| Compound | Space group | System | observed | Theory | Remark | Result |
|---|---|---|---|---|---|---|
| TiCaBaO₄ | I4mm | (100) biaxial strain, ε = +1.6% | - | DFT (PBEsol) | - | energy relative to the unstrained cell 4.120 meV/atom; mean in-plane stress, positive in tension 3.052 GPa |
| 15R-ZnS | R3m | - | ZnS (β, F-43m): band gap 3.6 eV (0 K) | DFT (LDA) | - | computed band gap 2.0 eV |
| B₂NP | Pmm2 | - | - | HSE06@PBE | - | computed band gap 2.0 eV |
| Mn₂Ca₃O₇ | Cmcm | under uniaxial strain of -1.2% in the [001] direction | Mn2Ca3O7 (Cmcm): a = 19.37, b = 5.27, c = 5.27 Å (diffraction, on the paper's own axes) | DFT (PBE) | - | lattice constant a 19.21 Å; lattice constant b 5.410 Å; lattice constant c 5.227 Å; density 4.185 g/cm³; mean distance to the nearest neighbour 2.005 Å; shortest distance from Ca to its first shell of neighbours 2.300 Å |
| MoWNb | P3m1 | at a pressure of 6 GPa | - | DFT (r2SCAN) | - | lattice constant a 4.492 Å; lattice constant c 2.757 Å; density 12.85 g/cm³; mean distance to the nearest neighbour 2.744 Å; shortest distance from Mo to its first shell of neighbours 2.742 Å; longest distance from Mo to its first shell of neighbours 2.757 Å |
| MgCd2HgSe4 | Pmm2 | +3% uniaxial strain along [010], other dimensions held | - | HSE06@PBE | - | computed band gap 1.1 eV |
| Zr₂LaNaO₆ | Amm2 | - | - | MACE-MPA-0 (machine-learned potential) | - | lowest optical phonon at the zone centre (negative if imaginary) -60.97 cm⁻¹ |
| PtCoFe₂ | Pmm2 | - | - | DFT (PBE) | - | density of states within about 0.4 eV of the Fermi level 0.693 states/eV per atom; spin polarisation near the Fermi level -53.05 %; largest spin moment on one atom 2.883 μB |
| In₂SnSe₄ | I4̄m2 | - | - | DFT (PBEsol) | - | density of states within about 0.2 eV of the Fermi level 0.261 states/eV per atom |
| Sb₂RuAlO₆ | C2/m | at a pressure of 6 GPa | - | DFT (LDA) | doubtful | largest spin moment on one atom 0.001 μB |
| ordered In₀.₇₅Ga₀.₂₅Te₀.₅Se₀.₅ | F222 | under uniaxial strain of -1% in the [001] direction | - | DFT (r2SCAN) | - | volume 30 Å³ per atom |
| LuCaBaAsO₆ | P4₂/mmc | +2% biaxial strain parallel to (001), zero out-of-plane strain | - | DFT (PBE) | - | mean in-plane stress, positive in tension 6.423 GPa |
| stishovite (SiO₂) | P4₂/mnm | at a pressure of 3 GPa | SiO2 (P42/mnm) at ambient pressure: optical gap 8.75 eV (single crystal, 290 K, optical absorption threshold) | hybrid DFT (HSE06) | - | computed smallest direct gap 7.368 eV |
| ordered GaP₀.₅As₀.₅ | P3m1 | - | - | r²SCAN+D3(BJ) | - | hole mass (harmonic mean over directions) 0.189 m_e |
| ZrCo₆SiGe₅ | P6mm | (0001) biaxial strain, ε = +1.5% | - | DFT (PBEsol) | doubtful: the average over energy may be far from the value at the Fermi level itself, and can even change the other way | density of states within about 0.4 eV of the Fermi level 0.716 states/eV per atom |
| Co₂Mg₉Ca | P6/mmm | under uniaxial strain of -0.8% in the [11̄00] direction | - | DFT (PBE) | - | density of states within about 0.4 eV of the Fermi level 0.750 states/eV per atom; energy relative to the unstrained cell -0.015 meV/atom; uniaxial stress, positive in tension -0.282 GPa |
| Al₂RuLa₃O₉ | Cmmm | - | - | DFT (PBEsol) | - | energy of formation -3.0 eV per atom |
| Hf₅SiN₈ | F4̄3m | - | - | DFT (PBEsol) | doubtful | mean electronic relative permittivity 9.848; long-wavelength refractive index (mean over directions) 3.138 |
| CeRu2Si2 | I4/mmm | -1% biaxial strain in the (001) plane | - | DFT (PBEsol) | - | energy relative to the unstrained cell 3.707 meV/atom; mean in-plane stress, positive in tension -3.312 GPa |
| ordered AlAs₀.₂₅Sb₀.₇₅ | R3m | +3% biaxial strain parallel to (0001), zero out-of-plane strain | - | DFT (PBEsol) | - | lowest optical phonon at the zone centre (negative if imaginary) 43.54 cm⁻¹ |
| Sc₂InBN₄ | I4̄m2 | - | - | MACE-MPA-0 (machine-learned potential) | - | energy of formation -0.5 eV per atom |
| ordered Mg₀.₅Hg₀.₂₅Zn₀.₂₅O | P4/mmm | - | - | MACE-MPA-0 (machine-learned potential) | - | lowest optical phonon at the zone centre (negative if imaginary) -41.34 cm⁻¹ |
| RuGa₂ | P4/mmm | - | RuGa2 (Fddd): formation enthalpy -123 kJ/mol, or -0.4249 eV/atom (powder, high-temperature direct synthesis calorimetry) | DFT (PBEsol) | - | energy of formation -0.3 eV per atom |
| theta-Al₂O₃ | C2/m | - | - | DFT (PBEsol) | - | mean electron mass 0.37 electron masses |
| ZrSnSrBaO₆ | Pmmm | - | - | DFT (PBE) | - | mean electron mass 0.39 electron masses |
| ordered Sr₀.₅Ca₀.₅TiO₃ | I4̄2m | - | - | AM05 | doubtful | mean electron mass 0.80 electron masses |
| ordered Hf₀.₇₅Zr₀.₂₅O₂ | P4̄2m | (001) biaxial strain, ε = -0.75% | - | DFT (PBE) | - | computed smallest direct gap 4.558 eV |
| MnP-type NiSi | Pnma | - | melting point 992 °C (congruent) | DFT (r2SCAN) | - | density of states within about 0.2 eV of the Fermi level 0.264 states/eV per atom; melting point 1275 K |
| InGaAlP3 | Cm | - | - | DFT (PBEsol) | - | mean distance from the P site to its 4 nearest neighbours 2.423 Å |
| Ti₄CN₃ | Cmmm | +1% biaxial strain parallel to (100), zero out-of-plane strain | - | DFT (PBEsol) | - | density of states within about 0.2 eV of the Fermi level 0.367 states/eV per atom; energy relative to the unstrained cell 3.942 meV/atom; mean in-plane stress, positive in tension 6.822 GPa |
| ordered SnGe₁.₅Si₀.₅N₄ | C2 | (001) biaxial strain, ε = +1.2% | - | DFT (PBE) | - | lattice constant a 10.11 Å; lattice constant b 7.041 Å; lattice constant c 7.072 Å; density 5.582 g/cm³; mean distance to the nearest neighbour 1.859 Å; shortest distance from Si to its first shell of neighbours 1.776 Å |
| Hg₃Mg₃Se₅S | Cm | (001) biaxial strain, ε = +0.5% | - | DFT (PBEsol) | - | computed band gap 0.2 eV |